{"formula": "Rb2AgNbO4", "sg": "I-4", "xc": "DFT-r2SCAN", "highest zone-centre vibration of the computed cell [cm⁻¹]": 803.3}
{"formula": "trigonal Zr2N", "sg": "#162", "xc": "DFT-r2SCAN", "volume [Å³/atom]": 16.0}
{"formula": "rhombohedral LaRhSi2", "sg": "#166", "xc": "DFT-PBEsol", "bulk modulus [GPa]": 126}
{"formula": "TiPt4Al", "sg": "Cmmm", "case": "+2% biaxial strain in the (001) plane", "xc": "DFT-HSE06", "remark": "without LO-TO splitting", "highest zone-center phonon [cm-1]": 371}
{"formula": "rhombohedral ZnGeIn4O8", "sg": "#160", "xc": "DFT-PBEsol", "shear modulus (Hill average) [GPa]": 45.92, "Young's modulus (Hill average) [GPa]": 123.8, "elastic constant C11 [GPa]": 225.8, "elastic constant C12 [GPa]": 118.5, "elastic constant C13 [GPa]": 100.1, "elastic constant C33 [GPa]": 159.8}
{"formula": "monoclinic RbKAuAs", "sg": "#11", "case": "biaxially strained by -1.5% in the (010) plane", "xc": "DFT-PBEsol", "remark": "doubtful", "static dielectric constant": 12.8}
{"formula": "tetragonal ScSeF", "sg": "#129", "xc": "DFT-r2SCAN", "volume [Å³/atom]": 15.2}
{"formula": "SrAuSn2Si", "sg": "I4mm", "xc": "DFT-r2SCAN", "density of states within about 0.2 eV of the Fermi level [states/eV per atom]": 0.222}
{"formula": "Ca2MgAsClI2", "sg": "Pm", "xc": "DFT-PBEsol", "volume [Å³/atom]": 35.8}
{"formula": "monoclinic Li2YSbSe4", "sg": "#10", "xc": "DFT-PBEsol", "hole mass (harmonic mean over directions) [m_e]": 0.265, "shear modulus (Hill average) [GPa]": 26.66, "Young's modulus (Hill average) [GPa]": 66.55, "highest zone-centre vibration of the computed cell [cm⁻¹]": 257.8, "Poisson's ratio (Hill average)": 0.248, "longitudinal speed of sound in a polycrystal [km/s]": 3.983}
{"formula": "monoclinic Tl2SnMg2Te4", "sg": "#12", "xc": "HISS+SOC", "computed band gap [eV]": 1.01}
{"formula": "tetragonal Mg2BeZnSe4", "sg": "#121", "xc": "DFT-HSE06", "computed band gap [eV]": 3.29}
{"formula": "stannite-type Ag2ZnSnS4", "xc": "DFT-HSE06", "computed smallest direct gap [eV]": 1.398}
{"formula": "monoclinic Sn3Ge2Si7", "sg": "#8", "xc": "optPBE-vdW", "computed band gap [eV]": 0.00}
{"formula": "hexagonal VCrIr3Mn3", "sg": "#187", "case": "uniaxially strained by -1% along [11-20]", "xc": "DFT-HSE06", "remark": "doubtful: the cells may differ in a second way, such as a distortion that only some of them made, so their differences needn't come from the stated change", "volume [Å³/atom]": 12.4}
{"formula": "hexagonal RuPd5", "sg": "#189", "case": "uniaxially strained by -1.5% along [11-20]", "xc": "r2SCAN+rVV10", "volume [Å³/atom]": 14.4}
{"formula": "cubic MnCo2Sn", "sg": "#225", "case": "uniaxially strained by -3% along [110]", "xc": "SevenNet-l3i5 (machine-learned potential)", "energy relative to the unstrained cell [meV/atom]": 1.828, "uniaxial stress, positive in tension [GPa]": -1.266}
{"formula": "V2MoAu", "sg": "P4/mmm", "case": "on the lattice of Ti2MoAu", "xc": "DFT-HSE06", "remark": "without LO-TO splitting", "highest zone-center phonon [cm-1]": 265}
{"formula": "orthorhombic Sc3In2N5", "sg": "#71", "xc": "DFT-r2SCAN", "volume [Å³/atom]": 12.0}
{"formula": "Ti2HfN3", "sg": "Immm", "case": "on the lattice of Ti2NbN3", "xc": "DFT-r2SCAN", "computed band gap [eV]": 0.00}
{"formula": "LiNaAg2I4", "sg": "I-42m", "xc": "PET-MAD-S 1.6 (machine-learned potential)", "elastic constant C44 [GPa]": 4.90, "highest zone-centre vibration of the computed cell [cm⁻¹]": 273.7, "energy of mixing from LiAg3I4 and LiNa3I4 in the I-42m structure [meV/atom]": 2.642, "Poisson's ratio (Hill average)": 0.411, "longitudinal speed of sound in a polycrystal [km/s]": 2.346, "transverse speed of sound in a polycrystal [km/s]": 0.913}
{"formula": "cubic TiTaCr4", "sg": "#216", "case": "biaxially strained by +1% in the (110) plane", "xc": "DFT-r2SCAN", "remark": "without LO-TO splitting", "highest zone-center phonon [cm-1]": 412}
{"formula": "Ru", "case": "uniaxially strained by -1.5% along [0001]", "xc": "DFT-r2SCAN", "volume [Å³/atom]": 13.4, "measured": "unstrained Ru (P63/mmc): volume 13.57 Å³/atom (diffraction)"}
{"formula": "orthorhombic La2S2Se", "sg": "#71", "xc": "PET-OMAD-S (machine-learned potential)", "volume [Å³/atom]": 32.7}
{"formula": "rhombohedral Cu2STe", "sg": "#160", "xc": "PET-OMAD-S (machine-learned potential)", "shear modulus (Hill average) [GPa]": 8.02, "Young's modulus (Hill average) [GPa]": 23.23, "elastic constant C11 [GPa]": 88.39, "elastic constant C12 [GPa]": 71.51, "elastic constant C13 [GPa]": 65.77, "elastic constant C33 [GPa]": 95.41}
{"formula": "cubic ZrRuFePb", "sg": "#216", "xc": "DFT-HSE06", "bulk modulus [GPa]": 185}
{"formula": "orthorhombic WRu2VC4", "sg": "#25", "xc": "HSE12s", "density of states within about 0.2 eV of the Fermi level [states/eV per atom]": 0.125}
{"formula": "tetragonal ReAg8", "sg": "#139", "case": "at the lattice parameters of RePt8", "xc": "DFT-r2SCAN", "density of states within about 0.2 eV of the Fermi level [states/eV per atom]": 0.456, "spin polarisation near the Fermi level [%]": -30.36, "largest spin moment on one atom [μB]": 2.118}
{"formula": "orthorhombic YWO4", "sg": "#65", "xc": "DFT-PBEsol", "lowest optical phonon at the zone centre (negative if imaginary) [cm⁻¹]": 31.61}
{"formula": "tetragonal GaAl2N3", "sg": "#129", "case": "pressure: 10 GPa", "xc": "rVV10", "computed smallest direct gap [eV]": 2.688, "measured": "GaAl2N3 (alloy, P63mc): band gap 4.87 eV (film, optical transmittance and reflectance)"}
{"formula": "trigonal Ag3AlGa2S6", "sg": "#157", "xc": "DFT-r2SCAN", "remark": "doubtful", "hole mass (harmonic mean over directions) [m_e]": 0.604}
{"formula": "hexagonal K2AgCuTe2", "sg": "#187", "xc": "PET-MAD-S 1.6+D3(BJ) (machine-learned potential)", "volume [Å³/atom]": 29.4}